Computed values

MACE-MPA-0 (machine-learned potential) predicts that Se substituting for As (SeAs) in Cs₂GeAs₂ (Ibam, no. 72) (substitution level 1/12) has a substitution energy of -1.1 eV. rev-vdW-DF2 predicts that AlCu₄ (I4/m, no. 87) has a density of states within about 0.2 eV of the Fermi level of 0.292 states/eV per atom. rMS-RPBEl predicts that ordered Hf₀.₅Zr₀.₅Cr₂ (F4̄3m, no. 216) has a density of states within about 0.4 eV of the Fermi level of 0.792 states/eV per atom. r²SCAN gives Nb substituting for Hf (NbHf) in Rh₃HfGe₂ (P6₃/mmc, no. 194) (substitution level 1/6) a lattice constant a of 4.239 Å, a lattice constant c of 11.62 Å, a mean distance from the doped site to its 14 nearest neighbours of 2.923 Å and a change in volume per atom of -0.463 %. LDA gives the (110) surface of RbKBrI (P4/mmm) (6.9 Å film) an electron affinity of 2.1 eV. r²SCAN gives N substituting for O (NO) in UCs₂O₂Cl₄ (C2/m, no. 12) (12.5% N-doped) a net spin moment of the cell of 1 μB. BEEF-vdW predicts that Fe2Rh2Pt5 (Fmmm) (remark: doubtful: it includes the strain energy of another functional's geometry) has a formation energy of -0.1 eV per atom. HISS gives Sb₂STe₂ (R3̄m, no. 166) a calculated widest gap near the Fermi level of 0.591 eV and a calculated gap between filled and empty levels of 0.591 eV. r²SCAN predicts that the (110) surface plane of AlCoVTi (F4̄3m, no. 216) (slab thickness = 6.3 Å) (remark: doubtful) has a surface energy of 2.4 J/m². r²SCAN predicts that SrGaTaO5 (C2/c) has a volume of 14 Å³ per atom. PET-OMat-S (machine-learned potential) gives the (101̄0) surface plane of TlBaSb (P6₃mc, no. 186) (slab thickness = 12.6 Å) a surface energy of 0.5 J/m². PBEsol gives Cr substituting for Al in B2 IrAl (Pm-3m) (1 in 16) a substitution energy of 2.0 eV. PBEsol predicts that Al substituting for Mo (AlMo) in a sheet of MoNbS₄ (+4% in-plane biaxial strain, 16.7% Al doping) has a density of states within about 0.4 eV of the Fermi level of 0.463 states/eV per atom. PBEsol+D3(BJ) gives orthorhombic PbCaO₃ a calculated band gap of 1.1 eV. HSE06 predicts that Al substituting for In in In2Ga2PAs3 (Amm2) (1 in 8) has a calculated widest gap near the Fermi level of 0.977 eV and a calculated gap between filled and empty levels of 0.977 eV. PET-OMAD-S (machine-learned potential) predicts that VWSiC3 (Cm) has a volume of 11 Å³ per atom. r²SCAN gives CuNiSb₂ (P3̄m1, no. 164) a lattice constant a of 4.063 Å, a lattice constant c of 5.109 Å, a density of 8.315 g/cm³, a mean distance to the nearest neighbour of 2.584 Å and a shortest distance between two atoms of 2.554 Å. Experiment gives it a = 4.051, c = 5.138 Å (diffraction). r²SCAN predicts that SnCuSb (F4̄3m, no. 216) has a calculated gap between filled and empty levels of 0.000 eV. HSE06 predicts that Cd₂Sr₂P₃ (C2/m, no. 12) has a formation energy of -0.8 eV per atom. HSE12 gives Ni₅ZrAs (P4/mmm, no. 123) a density of states within about 0.4 eV of the Fermi level of 0.283 states/eV per atom. PBEsol predicts that NiPtPdCo₆ (Cm, no. 8) has a formation energy of 0.0 eV per atom. rev-vdW-DF2 gives Cu substituting for Fe (CuFe) in Ir₃Fe (Pm3̄m, no. 221) (substitution level 1/8) a density of states within about 0.4 eV of the Fermi level of 1.301 states/eV per atom, a spin polarisation near the Fermi level of 19.09 %, a net spin moment of the cell of 17.72 μB and a largest spin moment on one atom of 2.416 μB. MACE-MPA-0 (machine-learned potential) gives Ag substituting for Mo (AgMo) in Mo₂NbTi (P4/mmm, no. 123) (substitution level 1/16) a substitution energy of 0.4 eV. MACE-MPA-0 (machine-learned potential) gives Cs4RhO4 (I4/m) (remark: not the ground state; without LO-TO splitting) a highest zone-center phonon frequency of 585 cm⁻¹.